Computed values

Compound & Space group & System & Method & V/N [A^3/atom] & observed \\
\hline
ZnPt2In & No. 25 & - & LDA & 15.3 & - \\
Y6AlGaSe4 & No. 12 & +1% (001) biaxial strain & r2SCAN & 25.2 & - \\
HgZn4STe4 & No. 160 & -0.5% strain applied along the [1-100] axis & PET-MAD-S 1.6 (machine-learned potential) & 27.9 & - \\
Cd6S5Se & C2/m & - & BEEF-vdW & 21.8 & - \\
CuMn2As2O8 & No. 2 & - & r2SCAN & 12.6 & - \\
TaNb2Au6 & No. 166 & - & PET-MAD-S 1.6 (machine-learned potential) & 17.2 & - \\
Ti2W7 & P-3m1 & - & EAM (force field) & 16.3 & - \\
HfTiN2O & I4mm & - & WC & 15.6 & - \\
Hf2ZrNi & No. 123 & - & LDA & 17.9 & - \\
Pt3Al & No. 221 & -1.6% (110) biaxial strain & r²SCAN-L & 14.8 & - \\
Mn3FeRu2Ni3Ga3 & No. 44 & - & r2SCAN & 12.4 & - \\
RbNa2AuO2 & Pnnm & - & HSE06 & 19.2 & volume 18.90 Å³/atom (diffraction) \\
ruthenium tetraphosphide & No. 20 & - & SevenNet-0 (machine-learned potential) & 15.6 & RuP4 (P-1): volume 15.44 Å³/atom (diffraction) \\
MgCd2Te3 & No. 36 & - & r2SCAN & 34.8 & - \\
Pt3Li2 & No. 164 & - & HSE06 & 14.0 & - \\
In3GaAs3Sb & R3m & - & MACE-MPA-0 (machine-learned potential) & 29.7 & - \\